Computed values

σ-Ta2Al in No. 136 (+0.5% [110] uniaxial strain) was studied in EAM (force field), where its volume per atom equals 18 Å3/atom. Within WC, monoclinic ordered PdGe0.25Si0.75 in No. 6 is found to have a density of electronic states g(E) within roughly 0.2 eV on either side of the Fermi level of 0.245 states/eV per atom. orthorhombic Cu2CoAuP2 in No. 31 was studied in PET-OMat-S (machine-learned potential), where its ΔHf equals -0.1 eV atom⁻¹. Within RPBE, rhombohedral CoPd in No. 166 (-1.5% axial strain along [0001] at fixed cross-section) is found to have a total magnetic moment per atom of 1.1 μ_B/atom. In the lab, unstrained CoPd (Fm-3m) shows a saturation moment per atom of 1.16 μB (extrapolated to 0 K and infinite field, magnetic induction). zinc-blende indium monophosphide (-3% (001) biaxial strain) was studied in DFT (PBE), where its total energy per atom referenced to zero strain equals 13.74 meV atom⁻¹ and its mean biaxial stress (tension positive) equals -2.795 GPa. orthorhombic ordered Cd0.5Zn0.5Te in No. 31 (+2% (001) biaxial strain) was studied in DFT (PBE), where its total energy per atom referenced to zero strain equals 5.735 meV atom⁻¹ and its mean biaxial stress (tension positive) equals 1.464 GPa. Within r²SCAN+D3(BJ), trigonal Pb2CGe in No. 156 (remark: doubtful) is found to have a density of electronic states g(E) within roughly 0.2 eV on either side of the Fermi level of 0.270 states/eV per atom and an average Fermi velocity of 3.978 10⁵ m/s. cubic HfPtSi in No. 216 was studied in DFT (LDA), where its volume per atom equals 18 Å3/atom. Experiment gives HfPtSi (Pnma) a volume of 15.91 Å³/atom (diffraction). Within DFT (PBE), wurtzite cadmium(II) selenide is found to have a lowest zone-center optical phonon frequency (negative if imaginary) of 35.43 cm-1. Within PET-OMat-S (machine-learned potential), trigonal ordered In0.25Ga0.75Sb in No. 156 is found to have a volume per atom of 32 Å3/atom. cubic disilver oxide was studied in DFT (PBE) (remark: doubtful: so small a gap may close between the k-points), where its computed band gap Eg equals 0.1 eV. Experiment gives it a band gap of 1.2 eV. mullite-type Bi2Al4O9 (-2% (001) biaxial strain) was studied in PET-MAD-S 1.6 (machine-learned potential), where its volume per atom equals 12 Å3/atom. As measured, unstrained Bi2Al4O9 (Pbam) has a volume of 11.87 Å³/atom (diffraction).